## TaPt5 (C2/m), +1.5% biaxial strain in the (001) plane
MACE-MPA-0 (machine-learned potential) results
strain energy Es: 7.548 meV per atom
average in-plane stress (tensile positive): 5.001 GPa

## orthorhombic LiFeF4 (Cmmm), +1.6% axial strain in the [100] direction
MS1 results
total magnetic moment per atom: 0.0 Bohr magnetons per atom

## YAlSe3 (P3m1)
r2SCAN+D3(BJ) results
density: 4.420 g/cc
mean NN distance: 2.521 angstrom
lattice constant a: 3.994 angstrom
unit-cell parameter c: 9.592 angstrom
Al-site bond length averaged over the 4 nearest neighbours: 2.449 angstrom

## orthorhombic CdHg2Te2Se (Cmc2_1)
Stillinger-Weber (force field) results
θD^el: 164.9 K

## pyrochlore Lu2V2O7 (Fd-3m), at a pressure of 9 GPa
r2SCAN results
mean density of states in a window of roughly ±0.4 eV centred on EF: 0.221 states/eV per atom
spin polarisation of the electronic states near the Fermi level: 99.97 %
largest local spin magnetic moment μ_spin: 0.874 μB
experiment: Lu2V2O7 (Fd-3m) at ambient pressure: ordered moment = 0.95 μB (powder, for V, 5 K, SQUID saturation moment per V)

## tetragonal La2Sc2Ge2N (I4/mmm)
HSE06 results
atomic volume: 22 Å^3/atom

## hexagonal Nb2CN (P6_3/mmc)
PBEsol+DMFT results
largest screened d-shell local moment in the paramagnetic phase: 0.076 μB
max. instantaneous d moment: 1.641 μB
quasiparticle mass enhancement: 1.083

## orthorhombic ordered W0.5Mo0.5Ru (Pmmm)
LDA results
lowest zone-center optical phonon frequency (negative if imaginary): 95.05 cm⁻¹

## monoclinic ordered AuBr1.5Cl0.5 (Pm), at a pressure of 8 GPa
BEEF-vdW results
mean density of states in a window of roughly ±0.2 eV centred on EF: 0.526 states/eV per atom

## orthorhombic ruthenium monoboride (Immm)
RPA@r2SCAN results
ΔEf: -0.3 eV/atom

## rhombohedral KCuCl2 (R-3m), biaxial ε∥ = +2%, (0001) plane
r2SCAN results
strain energy Es: 0.844 meV per atom
average in-plane stress (tensile positive): 0.190 GPa

## EuCa3Zn2 (P4mm)
r2SCAN results
remark: without LO-TO splitting
ω_max(Γ): 168 cm⁻¹

## monoclinic Ca4PCl5 (C2/m), +1% axial strain in the [100] direction
r2SCAN results
strain energy Es: 0.555 meV per atom
uniaxial stress (tension positive): 0.637 GPa

## CdZn3S4 (R3m), at 3 GPa
r2SCAN results
lattice constant a: 3.826 angstrom
unit-cell parameter c: 38.15 angstrom
density: 4.499 g/cc
mean NN distance: 2.326 angstrom
shortest S–X distance (X in the first shell): 2.293 angstrom
distance from sulfur to the furthest atom in its first coordination sphere: 2.492 angstrom

## rhombohedral LaLiSTe (R-3m), +1.5% (10-10) biaxial strain, out-of-plane dimension fixed
SevenNet-0 (machine-learned potential) results
lowest zone-center optical phonon frequency (negative if imaginary): 48.28 cm⁻¹

## trigonal Nb6CN2 (P-31m)
HSE06 results
remark: without LO-TO splitting
ω_max(Γ): 665 cm⁻¹

## trigonal Mg2Rh (P-3m1)
MS1 results
atomic volume: 16 Å^3/atom

## orthorhombic Li4CuNI2 (Immm)
r2SCAN+D3(BJ) results
remark: doubtful: it includes the strain energy of another functional's geometry
ΔEf: -0.9 eV/atom

## Na2YAgBr6 (R3)
r2SCAN results
ΔEf: -1.8 eV/atom

## cubic AuCuSb (F-43m), lattice parameters set to AuSnSb values
PET-OMat-S (machine-learned potential) results
lowest zone-center optical phonon frequency (negative if imaginary): -68.96 cm⁻¹

## trigonal CaMg5P4 (P-3m1), +2.4% (0001) biaxial strain, out-of-plane dimension fixed
r2SCAN results
calculated bandgap: 1.6 eV

## orthorhombic B5N3PAs (Imm2)
evGW0@r2SCAN results
calculated minimum vertical band gap: 1.382 eV

## In3Al4As7 (R3m)
PBEsol results
harmonic average of the effective mass of holes over crystal directions: 0.126 m_e

## Pd5ZnP (P4/mmm)
r2SCAN results
lowest zone-center optical phonon frequency (negative if imaginary): 78.27 cm⁻¹

## rhombohedral ordered Mg0.5Cd0.5Se (R3m), -3.6% axial strain in the [0001] direction
PBEsol+SOC results
calculated bandgap: 1.1 eV

## chalcopyrite zinc germanium arsenide, -2% axial strain in the [100] direction
PBEsol results
strain energy Es: 1.999 meV per atom
uniaxial stress (tension positive): -1.405 GPa

## MAX-phase niobium gallium carbide, +1.5% (0001) biaxial strain, out-of-plane dimension fixed
LDA results
mean density of states in a window of roughly ±0.2 eV centred on EF: 0.456 states/eV per atom

## rhombohedral ordered Ga0.8Al0.2N (R3m)
PBEsol results
lowest zone-center optical phonon frequency (negative if imaginary): 87.85 cm⁻¹
⟨ε∞⟩: 5.665
average lattice thermal conductivity at 300 K: 119.6 W/mK
lattice thermal conductivity κ⊥ (normal to c) at 300 K: 137.4 W/mK
orientation-averaged phonon thermal conductivity at 300 K for isotopically pure material: 135.5 W/mK
isotropically averaged refractive index n(λ → ∞): 2.380
experiment: Ga0.8Al0.2N (alloy, P63mc): electronic permittivity = 4.77 (film, in the basal plane, room-temperature infrared reflectance fit)

## cubic Hf2MoPd (Fm-3m)
PET-OMAD-S (machine-learned potential) results
Hill shear modulus: 64.06 GPa
aggregate Young's modulus Y (VRH): 169.6 GPa
elastic stiffness constant C11: 239.7 GPa
elastic stiffness constant C12: 120.3 GPa
elastic stiffness constant C44: 67.15 GPa
Poisson's ratio (Hill): 0.324

## trigonal ordered W0.75Mo0.25N (P3m1)
PET-OMat-S (machine-learned potential) results
lowest zone-center optical phonon frequency (negative if imaginary): 48.01 cm⁻¹

## tetragonal BeMg3O4 (I-42m)
AFQMC results
cohesive energy per atom: 5.267 eV/atom

## cubic Y6Al2C (Fm-3m)
SevenNet-l3i5 (machine-learned potential) results
remark: without LO-TO splitting
ω_max(Γ): 399 cm⁻¹